monoclinic Na<sub>2</sub>H<sub>8</sub>AsPO<sub>10</sub> (Pm) by SevenNet-0+D3(BJ) (machine-learned potential) → enthalpy of formation -1.51 eV atom⁻¹
monoclinic ZrSnS<sub>4</sub> (P2/m), two-dimensional (2D) nanosheet, 1 ML by PET-OMat-S+D3(BJ) (machine-learned potential) → enthalpy of formation -0.96 eV atom⁻¹
orthorhombic Ti<sub>3</sub>Co<sub>2</sub>PdGe<sub>3</sub> (Amm2) by DFT-PBEsol → enthalpy of formation -0.68 eV atom⁻¹
CoSnO3 (R32) by rSCAN (remark: doubtful: it includes the strain energy of another functional's geometry) → enthalpy of formation -1.58 eV atom⁻¹
orthorhombic YTlGe (Cmcm) by PET-OMat-S (machine-learned potential) → enthalpy of formation -0.40 eV atom⁻¹
β-InSe by MACE-MPA-0+D3(BJ) (machine-learned potential) → enthalpy of formation -0.51 eV atom⁻¹; vs observed: InSe (R3m): formation enthalpy -118 kJ/mol (powder, 298 K, standard enthalpy from Barin's thermochemical tables)
HfWO5 (Pmm2) by DFT-PBEsol → enthalpy of formation -2.66 eV atom⁻¹
Y3In2Ga3N8 (Cm) by DFT-PBEsol → enthalpy of formation -0.62 eV atom⁻¹
tetragonal Zn<sub>2</sub>CdHgS<sub>4</sub> (P-42m) by MACE-MPA-0 (machine-learned potential) → enthalpy of formation -0.59 eV atom⁻¹
orthorhombic ordered Si<sub>1.5</sub>Sn<sub>0.5</sub>C (Cmc2<sub>1</sub>) by optB88-vdW (remark: doubtful: it includes the strain energy of another functional's geometry) → enthalpy of formation 0.37 eV atom⁻¹
rhombohedral CdZnSn<sub>2</sub>O<sub>6</sub> (R3) by DFT-PBE → enthalpy of formation -1.43 eV atom⁻¹
trigonal Cu<sub>6</sub>In<sub>3</sub>AlGa<sub>2</sub>O<sub>12</sub> (P-31m) by MACE-MPA-0 (machine-learned potential) → enthalpy of formation -1.43 eV atom⁻¹
rock-salt MgO by PBEsol+D3(BJ) (remark: doubtful: it includes the strain energy of another functional's geometry) → enthalpy of formation -2.92 eV atom⁻¹; vs observed: formation enthalpy -603 kJ/mol, or -3.12 eV/atom (from combustion enthalpy of the element)
orthorhombic PtPdGe<sub>2</sub> (Pmc2<sub>1</sub>) by PET-OMat-S (machine-learned potential) → enthalpy of formation -0.46 eV atom⁻¹
cubic Co<sub>3</sub>Ag (Pm-3m) by DFT-PBEsol → enthalpy of formation 0.35 eV atom⁻¹
triclinic Mg<sub>4</sub>Sn<sub>2</sub>SiGeN<sub>8</sub> (P1) by DFT-PBEsol → enthalpy of formation -0.67 eV atom⁻¹